{"formula": "LiZrPdGa", "sg": "F-43m, #216", "xc": "HSE06", "theoretical VBM–CBM gap [eV]": 1.13}
{"formula": "LiCaAlF6 (LiCAF)", "xc": "DD-r2SCANH", "theoretical VBM–CBM gap [eV]": 14.21, "measured": "band gap 12.65 eV (single crystal, synchrotron VUV reflection and luminescence excitation spectra)"}
{"formula": "PdCl2", "sg": "Cmcm, #63", "xc": "r2SCAN+rVV10", "theoretical VBM–CBM gap [eV]": 0.83}
{"formula": "NiRhF4", "sg": "C2/m, #12", "xc": "r2SCAN+U", "theoretical VBM–CBM gap [eV]": 1.42}
{"formula": "LiPO3", "sg": "C2221, #20", "xc": "HSE06", "theoretical VBM–CBM gap [eV]": 7.81}
{"formula": "V2O5", "sg": "C2, #5", "case": "no spin", "xc": "r²SCAN", "theoretical VBM–CBM gap [eV]": 3.13, "measured": "V2O5 (orthorhombic layered (Pmmn)): optical gap 2.38 eV (optical reflectance)"}
{"formula": "IrTeI", "sg": "P3m1, #156", "xc": "r2SCAN+rVV10", "theoretical VBM–CBM gap [eV]": 0.91}
{"formula": "CoMoO(PO4)", "sg": "C2/c", "xc": "r²SCAN", "theoretical VBM–CBM gap [eV]": 0.16}
{"formula": "FeF4", "sg": "P42/mnm", "xc": "r2SCAN+U+rVV10", "theoretical VBM–CBM gap [eV]": 1.18}
{"formula": "CuGaS2", "sg": "Pna21", "xc": "HSE06", "theoretical VBM–CBM gap [eV]": 2.27, "measured": "CuGaS2 (I-42d): band gap 2.53 eV"}
{"formula": "lonsdaleite (C)", "sg": "P63/mmc, #194", "xc": "HSE06", "theoretical VBM–CBM gap [eV]": 4.35, "measured": "C (diamond, Fd-3m): band gap 5.3 eV (298 K)"}
{"formula": "ScPO4", "sg": "F-43m", "xc": "DD-r2SCANH", "theoretical VBM–CBM gap [eV]": 9.56, "measured": "ScPO4 (I41/amd): band gap 7.2 eV"}
{"formula": "Ac2NiH6", "sg": "P21/m, #11", "xc": "HSE06", "theoretical VBM–CBM gap [eV]": 1.40}
{"formula": "orthorhombic PbBr2", "xc": "G0W0 with spin-orbit coupling", "theoretical VBM–CBM gap [eV]": 3.98, "measured": "optical gap 3.93 eV (8 K, two-photon excitation spectroscopy)"}
{"formula": "LiInGeSe4", "sg": "I-4, #82", "case": "start: r²SCAN", "xc": "GW (G0W0@r2SCAN)", "theoretical VBM–CBM gap [eV]": 3.32}
{"formula": "LiTaTeO6", "sg": "P-421m, #113", "xc": "r²SCAN", "theoretical VBM–CBM gap [eV]": 2.88}
{"formula": "Mn2VSe3", "sg": "R3m, #160", "xc": "HSE06", "theoretical VBM–CBM gap [eV]": 1.91}
{"formula": "Li2BaSiS4", "sg": "I-42m, #121", "xc": "HSE06", "theoretical VBM–CBM gap [eV]": 3.69}
{"formula": "LiAuF4", "sg": "P21/c, #14", "xc": "DD-r2SCANH with spin-orbit coupling", "theoretical VBM–CBM gap [eV]": 6.82}
{"formula": "LaWN3", "sg": "R3c, #161", "xc": "r2SCANh", "theoretical VBM–CBM gap [eV]": 2.09, "measured": "band gap 1.2 eV (powder)"}
{"formula": "TlLaF6", "sg": "C2", "xc": "PBEsol", "theoretical VBM–CBM gap [eV]": 2.60}
{"formula": "K4W2O6S2·3H2O", "sg": "C2/c, #15", "xc": "r2SCAN+rVV10", "theoretical VBM–CBM gap [eV]": 4.23}
{"formula": "PtSiS", "sg": "P21/c, #14", "xc": "r2SCANh", "theoretical VBM–CBM gap [eV]": 1.73}
{"formula": "Na4CuO4", "sg": "C2/m, #12", "xc": "r²SCAN", "theoretical VBM–CBM gap [eV]": 0.09}
{"formula": "orthorhombic KNbO3", "xc": "r2SCAN+rVV10", "theoretical VBM–CBM gap [eV]": 2.41}
{"formula": "Na3AlH6", "sg": "Fm-3m", "xc": "HSE06", "theoretical VBM–CBM gap [eV]": 3.55}
{"formula": "Cs3CoFe3O8", "sg": "P1, #1", "xc": "r2SCAN+U", "theoretical VBM–CBM gap [eV]": 1.64}
{"formula": "MgIn2Se4", "sg": "C2/m", "case": "start: r²SCAN", "xc": "GW (G0W0@r2SCAN)", "theoretical VBM–CBM gap [eV]": 2.38}
{"formula": "ZnCrO4", "sg": "Fd-3m, #227", "xc": "r²SCAN", "theoretical VBM–CBM gap [eV]": 2.78}
{"formula": "AcAsSe", "sg": "P21/m, #11", "xc": "HSE06", "theoretical VBM–CBM gap [eV]": 0.91}
{"formula": "Li5GaSe4", "sg": "Pm", "xc": "HSEsol", "theoretical VBM–CBM gap [eV]": 2.21, "measured": "Li5GaSe4 (monoclinic Li5GaS4-type, P21/m): band gap 3.2 eV (powder, diffuse reflectance spectroscopy)"}
{"formula": "Nd2(O2)3", "sg": "R-3c", "xc": "r²SCAN", "remark": "4f levels left out", "theoretical VBM–CBM gap [eV]": 4.03}